{"compound": "Hf2AlC MAX phase", "space_group": "P63/mmc", "method": "r2SCAN, for the best-conducting or the mean polarisation", "remark": "above a zero of ε1 at 1.95 eV that is too damped to count", "lowest plasmon excitation energy (polarization-averaged or polarized along the best-conducting direction) [eV]": 17.76}
{"compound": "ZnGaPS", "space_group": "Pmm2", "method": "Meep, on r2SCAN with the gap of HSE06", "wire-grid PER at 365 nm [dB]": 4.8, "transmission of the wire grid at 365 nm [%]": 89}
{"compound": "Li3Sn4Se8", "space_group": "C2/m", "system": "(110) face", "method": "r2SCAN+rVV10", "surface energy per unit area [J m⁻²]": 0.39}
{"compound": "KVO3", "space_group": "Pbcm", "method": "HSE", "calculated band gap [eV]": 4.79, "observed": "band gap 3.1 eV (powder, 295 K, diffuse reflectance)"}
{"compound": "TiNb5C6", "space_group": "C2/m", "method": "r²SCAN", "electrical resistivity of a square nanowire 8 nm wide at 300 K (r2SCAN, with any SOC correction) [uOhm cm]": 33.9, "τ_Drude (300 K, r2SCAN, SOC-corrected where applicable) [fs]": 5.1, "electrical resistivity due to phonon scattering at 77 K in the Ziman approximation, using r2SCAN with any correction for spin-orbit interaction [uOhm cm]": 2.49, "Drude plasma frequency from r2SCAN, SOC-corrected where applicable [eV]": 6.32, "relative increase in electron-phonon resistivity with temperature at 300 K in r²SCAN (spin-orbit correction included, if any) [% per K]": 0.424, "resistivity along the most resistive direction divided by that along the least resistive (r²SCAN, any spin-orbit correction included)": 1.14}
{"compound": "Mo2GaC MAX phase", "method": "r²SCAN", "theoretical density [g/cc]": 8.58, "E_compound − E_competing phases [meV atom⁻¹]": 46, "energy of cohesion [eV atom⁻¹]": 5.55, "total density of states (TDOS) at EF [per eV per atom]": 0.54, "observed": "density 8.79 g/cm³ (theoretical density from lattice parameters)"}
{"compound": "Nd4N2Cl3", "space_group": "P-3m1", "method": "vdW-DF3-opt2", "formation enthalpy [eV atom⁻¹]": -1.93}
{"compound": "chalcopyrite CuGaS2", "space_group": "I-42d", "method": "r²SCAN", "shear modulus G [GPa]": 39, "Young's modulus E [GPa]": 103}
{"compound": "HfMnCo4", "space_group": "F-43m", "method": "r²SCAN", "site magnetic moment (max.) [μB]": 3.76, "magnetisation μ0M [T]": 1.44, "absolute value of the spin polarization at EF [%]": 62, "min(E_non-FM) − EFM [meV per magnetic atom]": 97}
{"compound": "Ba4P2O", "space_group": "Pbca", "system": "(131) face", "method": "r2SCAN+rVV10", "surface energy per unit area [J m⁻²]": 0.64}
{"compound": "Tb4Ni3Rh", "space_group": "Pmm2", "method": "r²SCAN", "theoretical density [g/cc]": 9.41, "E_compound − E_competing phases [meV atom⁻¹]": 8, "total density of states (TDOS) at EF [per eV per atom]": 0.68}
{"compound": "CaThNb2O8", "space_group": "C2", "method": "Boltzmann equation in r2SCAN", "proportion of κL due to wave-like phonon tunnelling at 300 K (Boltzmann equation, r2SCAN) [%]": 14.71, "ratio of maximum to minimum directional lattice thermal conductivity at 300 K from the Boltzmann transport equation with the r2SCAN functional": 1.51, "κ_lat along the lowest-conductivity axis (T = 300 K, BTE, r²SCAN) [W/mK]": 2.31, "mean relative phonon linewidth at 300 K (BTE, r2SCAN) [%]": 2.96, "orientationally averaged κ_lat at 300 K from r2SCAN [W/mK]": 2.87}